Simulation summary

When NiSb₂ (space group Pnnm) is calculated with PET-OMAD-S (machine-learned potential), the volume is 21 Å³/atom. Experiment gives it a volume of 19.00 Å³/atom (diffraction). When GaAlB2P4 (space group Pm) (-1.6% biaxial strain in the (100) plane) is calculated with PBE0, the volume is 15 Å³/atom. We ran r²SCAN on PtLaGe₃ (space group I4mm) (uniaxially strained by +1.5% along [001]) and found that its lattice constant a is 4.518 Å, its lattice constant c is 10.00 Å, its density is 8.975 g/cm³, its mean distance to the nearest neighbour is 2.647 Å, its shortest distance from Ge to its first shell of neighbours is 2.478 Å and its longest distance from Ge to its first shell of neighbours is 2.684 Å. When TiS2 (space group P42/mnm) (at 6 GPa) is calculated with GGA-PBEsol (remark: without LO-TO splitting), the highest zone-center phonon frequency is 438 cm-1. When BaAgO2 (space group Cmmm) is calculated with HSE12 (remark: doubtful), the computed band gap is 0.7 eV. When Zn₂SiGeSe₆ (space group R3) (uniaxially strained by -0.75% along [0001]) is calculated with HSE06+D3(BJ), the volume is 21 Å³/atom. We ran PET-MAD-S 1.6+D3(BJ) (machine-learned potential) on CdSrNBr (space group R3̄m) and found that its lowest optical phonon at the zone centre (negative if imaginary) is 17.77 cm⁻¹. We ran r²SCAN on WNa₃O₃F₃ (space group R3) (uniaxially strained by +2.4% along [0001]) and found that its mean transverse strain is -0.561 %. We ran r²SCAN on InMgBi (space group F-43m) (at 3 GPa) (remark: without LO-TO splitting) and found that its highest zone-center phonon frequency is 155 cm-1. We ran rVV10 on Sn₇Ge₃Pb₂ (space group P3m1) (remark: doubtful: it includes the strain energy of another functional's geometry) and found that its formation energy is 0.1 eV/atom. We ran GGA-PBEsol on FrK2F3 (space group P-3m1) (+2.4% uniaxial strain along [0001], other dimensions held) (remark: without LO-TO splitting) and found that its highest zone-center phonon frequency is 262 cm-1. When GaZn₂Ag (space group R3m) ([11̄00], [112̄0] shear strain component = +3.38%) is calculated with HSE, the computed band gap is 0.0 eV. We ran vdW-DF-cx on RuTa₃ (space group Immm) and found that its formation energy is -0.2 eV/atom. When Zr₂BaAs₂ (space group I4/mmm) is calculated with GGA-PBEsol, the volume is 25 Å³/atom. We ran r²SCAN on AlBNP (space group P3m1) (uniaxially strained by -1% along [11̄00]) and found that its computed smallest direct gap is 1.661 eV. When Al₂La₆CO (space group Fm3̄m) is calculated with LDA, the transverse speed of sound in a polycrystal is 2.648 km/s and the elastic Debye temperature is 298.6 K.